DFT results

HSE06 hybrid DFT run on ZrCd2Sb (I-4m2) finished: computed band gap = 0.0 eV
HSE06 hybrid DFT run on AuSi (P63/mmc) finished: bulk modulus B0 = 114 GPa
PBEsol+DMFT run on Sc3Ru2Fe (P4/mmm), at 12 GPa finished: largest screened d-shell local moment in the paramagnetic phase = 0.745 Bohr magnetons, maximum short-time (τ = 0) d-shell moment = 1.795 Bohr magnetons, effective mass enhancement = 1.555
EAM (force field) run on NiAu2 (C2/m) finished: volume per atom = 15 Å³ per atom
MS-PBEl run on MnFe2 (Cmcm) (remark: doubtful: it includes the strain energy of another functional's geometry) finished: formation enthalpy = 0.3 eV/atom
r2SCAN meta-GGA run on Cs2La2Bi2S (I4/mmm), on the lattice of Cs2Lu2Bi2S finished: DOS within ~0.2 eV of EF = 0.416 states/eV per atom
optB88-vdW run on Cu2In3Si2 (C2/m) (remark: doubtful) finished: DOS within ~0.2 eV of EF = 0.341 states/eV per atom
r2SCAN meta-GGA run on Co3CuAl4 (P2/m), +3.6% uniaxial strain along [001] finished: cell parameter a = 4.078 Å, lattice constant b = 2.761 Å, lattice constant c = 8.718 Å, D_calc = 5.973 g/cm3, average nearest-neighbor distance ⟨dNN⟩ = 2.448 Å, shortest bond length from Co to its first coordination sphere = 2.429 Å
r2SCAN meta-GGA run on FePd3Ni4 (I4/mmm) finished: DOS within ~0.2 eV of EF = 0.732 states/eV per atom, degree of spin polarisation around EF = -62.14 %, VRH shear modulus G = 84.41 GPa, polycrystalline Young's modulus (Hill) = 221.5 GPa, elastic modulus C11 = 273.7 GPa, elastic modulus C12 = 155.4 GPa
SCAN+rVV10 run on NaSrSb (P63/mmc), +0.5% uniaxial strain along [1-100] finished: strain energy Es = 0.039 meV/atom, σ (uniaxial, tension positive) = 0.102 GPa
rVV10 run on C6H16I2N2Pd (C2/c), at 4 GPa (remark: doubtful: the cell isn't fully relaxed) finished: computed band gap = 1.5 eV
HSE06 hybrid DFT run on Co2Ti3Al3 (Pmmm), on the lattice of Co2Cu3Al3 finished: computed band gap = 0.0 eV
DFT-LDA run on KLuTe2 (P63/mmc) finished: volume per atom = 32 Å³ per atom
MACE-MPA-0 (machine-learned potential) run on Pt4CoNiCu8 (P2/m) finished: formation enthalpy = 0.0 eV/atom
DFT (PBEsol) run on YCuSi (P63/mmc) finished: DOS within ~0.2 eV of EF = 0.437 states/eV per atom, VRH shear modulus G = 63.74 GPa, polycrystalline Young's modulus (Hill) = 158.7 GPa, elastic modulus C11 = 225.2 GPa, elastic modulus C12 = 59.83 GPa, elastic modulus C13 = 73.52 GPa
r2SCAN+rVV10 run on CoPd (Pnma) finished: net magnetic moment μ = 1.2 μ_B/atom; vs measured: CoPd (phase not stated): saturation moment per atom = 1.16 μB
DFT (PBEsol) run on Co7Ir (I4/mmm) finished: DOS within ~0.2 eV of EF = 1.232 states/eV per atom, degree of spin polarisation around EF = -71.01 %, largest local magnetic moment (spin contribution) = 1.789 Bohr magnetons
DFT (PBEsol) run on CeIr3B (Pm-3m) (remark: doubtful) finished: volume per atom = 15 Å³ per atom
MACE-MPA-0 (machine-learned potential) run on ZnLa2PbO6 (R-3) finished: lowest zone-center optical phonon frequency (negative if imaginary) = 50.09 cm^-1
GW (G₀W₀@r2SCAN) run on GeI3 (R-3), -3% biaxial strain in the (10-10) plane finished: computed band gap = 3.7 eV
mBEEF run on MoFe2AuN (P4/mmm) finished: DOS within ~0.2 eV of EF = 0.617 states/eV per atom, degree of spin polarisation around EF = -53.59 %, largest local magnetic moment (spin contribution) = 2.772 Bohr magnetons
r2SCAN meta-GGA run on Pd2PtNi5 (Cmmm) finished: cell parameter a = 7.189 Å, lattice constant b = 7.451 Å, lattice constant c = 3.717 Å, D_calc = 11.70 g/cm3, average nearest-neighbor distance ⟨dNN⟩ = 2.556 Å
vdW-DF2 run on CrIr3Rh2 (Amm2) finished: DOS within ~0.2 eV of EF = 1.055 states/eV per atom
r2SCAN meta-GGA run on triclinic CuWO4 (P-1), -1.2% biaxial strain in the (001) plane finished: longest W bond length in the first coordination shell = 2.168 Å, strain along the (001) plane normal = 1.253 %
DFT-LDA run on HfTi2Si3 (C2/c) finished: computed band gap = 0.0 eV
optB86b-vdW run on Sr2Pt3AuGa4 (P-4m2), +2% biaxial strain in the (001) plane, other dimensions held finished: DOS within ~0.2 eV of EF = 0.494 states/eV per atom
DFT-LDA run on TaNbPd (P4/nmm) finished: DOS within ~0.2 eV of EF = 0.784 states/eV per atom
rigid-ion Morse (force field) run on calcium titanate-type MgAl2O4, +2.4% biaxial strain in the (001) plane finished: volume per atom = 9 Å³ per atom; vs measured: unstrained MgAl2O4 (Fd-3m): volume = 9.42 Å³/atom (diffraction)
r2SCAN meta-GGA run on Pb6S2SeTe3 (C2/m), +1.5% biaxial strain in the (001) plane finished: cell parameter a = 7.821 Å, lattice constant b = 13.54 Å, lattice constant c = 7.599 Å, D_calc = 7.772 g/cm3, average nearest-neighbor distance ⟨dNN⟩ = 3.096 Å, shortest bond length from Pb to its first coordination sphere = 3.041 Å
MACE-MPA-0 (machine-learned potential) run on In3Al2P3Sb2 (Imm2), -0.5% uniaxial strain along [100] finished: strain energy Es = 0.155 meV/atom, σ (uniaxial, tension positive) = -0.362 GPa
GLLB-SC run on GaAl7P2As6 (Pm), +2% biaxial strain in the (100) plane finished: computed minimum direct band gap = 2.184 eV
PET-MAD-S 1.6+D3(BJ) (machine-learned potential) run on K2AgF3 (P-3m1) finished: volume per atom = 17 Å³ per atom